W2MoS4Se2, Fe-on-W substitution (next to 6 S) in a sheet, x_Fe = 16.7%
functional: AM05
ionization potential: 4.76 eV

W3S5Te, neutral W vacancy (next to 5 S and 1 Te) in a sheet, 27-atom cell
functional: DFT-PBE
remark: doubtful
ionization potential: 4.84 eV

theta-Al2O3 (100) surface, 11.6 Å thin film
functional: DFT (LDA)
ionization potential: 7.28 eV

ordered W0.5Mo0.5Te2 (Cm), nanosheet, number of layers: 2
functional: PBE+D3(BJ)
remark: doubtful
ionization potential: 4.69 eV

wurtzite AlP (P63mc), (10-10) surface, 6.7 Å film
functional: DFT-PBE
ionization potential: 5.76 eV

rock-salt SrS (110) surface (Fm-3m), 16.9 Å thin film
functional: DFT-PBEsol
ionization potential: 4.14 eV

Ga3B2As4Sb (R3m), (11-20) surface, 7.7 Å film
functional: DFT-PBE
ionization potential: 4.91 eV

GaAlO3 (R3c), (11-20) surface, 7.3 Å film
functional: DFT-PBEsol
ionization potential: 7.08 eV

beta-HfNI, nanosheet, number of layers: 2
functional: PBE+D3(BJ)
ionization potential: 4.96 eV

Ge2N2O (010) surface (Cmc21), 8.8 Å thin film
functional: WC
ionization potential: 6.55 eV

Al2CS (11-20) surface (R3m), 8.7 Å thin film
functional: HSE06@PBE
ionization potential: 5.13 eV

MgCdZn2Te4 (010) surface (Cm), 4.4 Å thin film
functional: DFT (LDA)
ionization potential: 5.65 eV

rock-salt PbTe (110) surface (Fm-3m), 9.1 Å thin film
functional: DFT-PBE
ionization potential: 4.80 eV
expt.: PbTe (Fm-3m): ionisation energy = 4.9 eV (photoemission threshold)

In3PAs2 (100) surface (I-4m2), 8.5 Å thin film
functional: revTPSS
ionization potential: 4.99 eV

cubic ZnS (110) surface, 9.6 Å thin film
functional: DFT-PBE
ionization potential: 6.06 eV
expt.: ionisation energy = 7.5 eV ((110) face, photoemission)

alpha-quartz-type BeF2 (0001) surface, 8.7 Å thin film
functional: PBE0@PBE
ionization potential: 11.96 eV

Cu2InAlO4 (10-10) surface (P-3m1), 5.4 Å thin film
functional: r²SCAN+rVV10
ionization potential: 4.97 eV

In3Sb3SeS2Te6, sheet
functional: hybrid DFT (HSE06)
remark: doubtful
ionization potential: 5.99 eV

Bi5SbTe9 (Cm), sheet, 2 layers
functional: r²SCAN+D3(BJ)
remark: doubtful
ionization potential: 5.02 eV

TlInS2-II (11-20) surface, 5.8 Å thin film
functional: DFT-PBEsol
ionization potential: 4.84 eV

MnZnF2Cl2 (100) surface (Cmmm), 10.2 Å thin film
functional: DFT-PBEsol
ionization potential: 5.96 eV

TiRuTe (110) surface (F-43m), 6.4 Å thin film
functional: DFT-PBEsol
ionization potential: 4.04 eV

Ba3In2O6 (101) surface (I4/mmm), 12.3 Å thin film
functional: DFT-PBE
ionization potential: 4.15 eV

MgZn2O3 (100) surface (C2/m), 13.4 Å thin film
functional: DFT (LDA)
ionization potential: 4.92 eV

GeSi2N4 (010) surface (P21/m), 5.9 Å thin film
functional: WC
ionization potential: 6.06 eV

β-NaFeO2-type ZnGeN2 (100) surface, 13.8 Å thin film
functional: optB88-vdW
ionization potential: 5.76 eV

PbCdSeTe (R3m), (11-20) surface, 8.5 Å film
functional: hybrid DFT (HSE06)
ionization potential: 5.28 eV

r-BN (R3m), sheet, 5 layers
functional: rSCAN
remark: doubtful
ionization potential: 5.65 eV

ordered In0.75Ga0.25P (010) surface (Cm), 8.1 Å thin film
functional: HSE06@PBE
ionization potential: 5.79 eV

byströmite (MgSb2O6), (100) surface, 7.1 Å thin film
functional: DFT (LDA)
ionization potential: 8.49 eV

zinc-blende InN (110) surface, 10.6 Å thin film
functional: DFT-PBE
ionization potential: 5.07 eV

β-GaS, nanosheet, number of layers: 2
functional: HSE06@PBE
ionization potential: 6.49 eV
expt.: GaS (P63/mmc): ionisation energy = 6.5 eV